SnMgSe$_{2}$ (P$\bar{3}$m1, #164)
functional: hybrid DFT (HSE06)
computed band gap: 0.65 eV

AlPt$_{2}$Ti$_{2}$Sb (I$\bar{4}$2d, #122)
functional: hybrid DFT (HSE06)
computed band gap: 1.46 eV

FrRbLuInI6 (F-43m)
functional: DD-r²SCANH+SOC
computed band gap: 4.03 eV

La2W4Si3GeC2 (I4mm)
functional: MS1
computed band gap: 0.00 eV

CdLiCsTeSe (C222$_{1}$, #20)
functional: DFT (r2SCAN)
computed band gap: 2.15 eV

Al$_{2}$In$_{2}$NAs$_{3}$ (P3m1, #156), with the lattice vectors of In$_{2}$Al$_{2}$NP$_{3}$
functional: hybrid DFT (HSE06)
computed band gap: 0.00 eV

MgZnIn (F-43m), on the lattice of MgAuIn
functional: MS2
computed band gap: 0.00 eV

AlInZn$_{3}$Se$_{3}$S$_{3}$ (P1, #1)
functional: DFT (r2SCAN)
computed band gap: 2.14 eV

ordered Ga$_{0.2}$Sc$_{0.8}$N (I$\bar{4}$, #82)
functional: DFT-PBEsol
computed band gap: 2.59 eV

W$_{5}$Ta (Cmmm, #65)
functional: DFT (r2SCAN)
computed band gap: 0.00 eV

Al$_{7}$P$_{2}$As$_{3}$Sb$_{2}$ (R3m, #160), +1.5% equibiaxial strain in (10$\bar{1}$0)
functional: PBE0-1/3
computed band gap: 1.90 eV

β-zirconium monosilicide (Cmcm, #63), uniaxial strain ∥ [010]: +2.4%
functional: r²SCAN+SOC
computed band gap: 0.00 eV
expt.: unstrained ZrSi (phase not stated): band gap 0 eV (metallic, no gap)

BaNiO2 (Cmcm)
functional: hybrid DFT (HSE06)
computed band gap: 2.77 eV

ordered MgSn$_{0.5}$Si$_{0.5}$P$_{2}$ (I$\bar{4}$, #82)
functional: hybrid DFT (HSE06)
computed band gap: 2.34 eV

MgZrTeO6 (P312), +1% biaxial strain in the (11-20) plane
functional: hybrid DFT (HSE06)
computed band gap: 4.30 eV

ZnLaPN (R3m, #160)
functional: hybrid DFT (HSE06)
computed band gap: 0.00 eV

Nb$_{3}$ZrC$_{3}$ (R3m, #160), pressurized to 1.5 GPa
functional: HSE03
computed band gap: 0.00 eV

V$_{2}$PbSrO$_{8}$ (P$\bar{3}$, #147)
functional: hybrid DFT (HSE06)
computed band gap: 3.92 eV

AlInTe$_{3}$ (R3c, #161)
functional: PBEsol+D3
computed band gap: 0.00 eV

Sc$_{2}$LaN (R$\bar{3}$m, #166)
functional: rev-vdW-DF2
computed band gap: 0.00 eV

Ni$_{10}$PdMn (C2/m, #12)
functional: hybrid DFT (HSE06)
remark: doubtful: the cell isn't fully relaxed
computed band gap: 0.00 eV

PtTi (P2$_{1}$/m, #11)
functional: DFT (r2SCAN)
computed band gap: 0.00 eV

rocksalt yttrium nitride, +1.5% equibiaxial strain in (001)
functional: hybrid DFT (HSE06)
computed band gap: 1.03 eV
expt.: unstrained YN (Fm-3m): band gap 1.5 eV

Al$_{2}$NiPtIr$_{2}$ (P4mm, #99), with the lattice vectors of Co$_{2}$PtNiAl$_{2}$
functional: LAK
computed band gap: 0.00 eV

ordered Cd$_{0.5}$Zn$_{0.5}$S$_{0.75}$Se$_{0.25}$ (Cmm2, #35)
functional: DD-r²SCANH+SOC
computed band gap: 2.68 eV

AlB$_{4}$N$_{5}$ (Imm2, #44), +1% equibiaxial strain in (001)
functional: TASK
computed band gap: 4.36 eV

vacancy-ordered double perovskite cesium hexabromoplatinate
functional: hybrid DFT (HSE06)
computed band gap: 2.39 eV
expt.: optical gap 1.88 eV (powder)

marcasite-type iron diselenide (Pnnm, #58), +2% equibiaxial strain in (010)
functional: hybrid DFT (HSE06)
computed band gap: 1.65 eV
expt.: unstrained FeSe2 (Pnnm): band gap 0.9 eV

ordered Ga$_{2.5}$Al$_{0.5}$N$_{2}$As (P3m1, #156), with the lattice vectors of Ga$_{5}$AlN$_{4}$P$_{2}$
functional: HISS
computed band gap: 0.00 eV

ordered Zr$_{0.25}$Hf$_{0.75}$C (Cmmm, #65)
functional: HSE03
computed band gap: 0.00 eV

ScPd4InGa2 (P4/mmm)
functional: hybrid DFT (HSE06)
computed band gap: 0.00 eV

La4Pb3GeO4 (I4mm)
functional: HSE12s+SOC
computed band gap: 0.00 eV